Computed values

a Nb1 Ni1 Si1(110) slab (F-43m, cubic) (6.0-Å-thick slab) was studied in DFT-PBE, where its work function equals 4.5 eV.
Within DFT-PBEsol, aluminum substituting for germanium in a sheet of ordered Sn0.5Ge0.5S0.5Se1.5 (16.7% Al-doped) (remark: doubtful) is found to have a work function of 5.8 eV.
a CuPt-ordered Ga0.5Al0.5As(11-20) slab (R3m, rhombohedral) (10.2-Å-thick slab) was studied in DFT-PBEsol, where its ionization energy equals 5.2 eV.
AlInGa2O6 (Cm) was studied in DFT-PBE (remark: doubtful: the cell and its end members may not have kept one structure), where its energy of mixing from AlGaO3 and InGaO3 in the C2/m structure equals 75.07 meV/atom.
As substituting for N in Ti4BNS2 (P-3m1) (1 in 4) was studied in DFT-PBE, where its density of states within about 0.4 eV of the Fermi level equals 0.362 states/eV per atom.
As2 Hf1 Ni4 (P42/mnm, tetragonal) was studied in revTPSS, where its density of states within about 0.4 eV of the Fermi level equals 0.704 states/eV per atom.
Within DFT-PBEsol, a Li7 Sn2(110) slab (Cmmm, orthorhombic) (11.9-Å-thick slab) is found to have a work function of 3.8 eV.
The neutral hydrogen interstitial in rock-salt zirconium nitride (Fm-3m, cubic) (32-atom cell, Zr-rich growth conditions) was studied in DFT-PBE, where its formation energy equals 1.4 eV.
In the lab, BN (cubic, F-43m) shows an electron affinity of -0.3 eV. Within DFT-r2SCAN, a two-dimensional crystal of boron nitride (P-6m2, hexagonal) (1 ML) is found to have an electron affinity of 0.8 eV.
Within LAK, Li3 Sb1 Se3 (R-3, rhombohedral) (remark: doubtful: it includes the strain energy of another functional's geometry) is found to have a formation energy of -0.9 eV per atom.
a Co1 Fe5 Ni2(010) slab (Cmm2, orthorhombic) (9.6-Å-thick slab) was studied in DFT-PBEsol, where its magnetic moment equals 2.0 μB per atom.
Within DFT (LDA), cadmium substituting for aluminum in ordered Ga0.75Al0.25As0.75Sb0.25 (Amm2, orthorhombic) (site fraction 1/4) (remark: doubtful: it includes the strain energy of another functional's geometry) is found to have a substitution energy of 1.0 eV.
an ordered In0.5Al0.5P0.25As0.75(010) slab (Cm, monoclinic) (6.2-Å-thick slab) was studied in DFT (LDA), where its ionization energy equals 5.3 eV.
Iron substituting for molybdenum (next to 6 Te) in ordered MoS0.25Se0.75Te (P3m1, trigonal) (site fraction 1/16) was studied in rVV10, where its net spin moment of the cell equals 1.999 μB and its largest spin moment on one atom equals 1.949 μB.
Ge1 O6 Si1 Sn1 (P1, triclinic) was studied in MACE-MPA-0 (machine-learned potential), where its shear modulus (Hill average) equals 21.52 GPa, its Young's modulus (Hill average) equals 52.04 GPa, its highest zone-centre vibration of the computed cell equals 939.1 cm⁻¹, its Poisson's ratio (Hill average) equals 0.209, its longitudinal speed of sound in a polycrystal equals 3.918 km/s and its transverse speed of sound in a polycrystal equals 2.376 km/s.
Within SCAN, B1 In1 P2 (R3m, rhombohedral) (remark: doubtful: the average over energy may be far from the value at the Fermi level itself, and can even change the other way) is found to have a density of states within about 0.4 eV of the Fermi level of 0.048 states/eV per atom.
Li7 Mg1 (Im-3m, cubic) was studied in PET-MAD-S 1.6 (machine-learned potential), where its bulk modulus equals 14 GPa.
an As1 Ga2 N1(11-20) slab (R3m, rhombohedral) (5.4-Å-thick slab) was studied in DFT-PBEsol, where its theoretical band gap equals 0.3 eV.
Within DFT-r2SCAN, S substituting for O (site 2 of 4) in HfZr2TiO8 (P2) (1 in 32) is found to have a lattice constant a of 5.579 Å, a lattice constant b of 5.589 Å, a lattice constant c of 5.914 Å, a mean distance from the doped site to its 3 nearest neighbours of 2.435 Å and a change in volume per atom of 1.110 %.
Within DFT-PBE, a palladium tetrafluoride(100) slab (I41md, tetragonal) (9.9-Å-thick slab) is found to have a theoretical band gap of 0.0 eV.
In the lab, HfTiO4 (orthorhombic, Pbcn) shows an optical gap of 3.42 eV (nanostructure, nanocrystalline sputtered film, allowed indirect transition, optical transmission). Within DFT-HSE06, HfTiO4 (P21/m) is found to have a theoretical band gap of 5.2 eV.
Within DFT-PBEsol, a slab cut parallel to the (010) plane of Co1 Fe2 (film thickness ~8 Å, {110}-oriented with respect to the parent cubic axes) is found to have a work function of 5.0 eV.
Within revPBE, a FeB-type manganese monoboride(001) slab (Pnma, orthorhombic) (8.2-Å-thick slab) is found to have a magnetic moment of 0.8 μB per atom.
Experiment gives SnSSe (alloy, P-3m1) a band gap of 1.59 eV (nanostructure, diffuse reflectance). A sheet of Janus SnSSe (P3m1) (1 layer) was studied in PBEsol+D3(BJ), where its theoretical band gap equals 0.9 eV.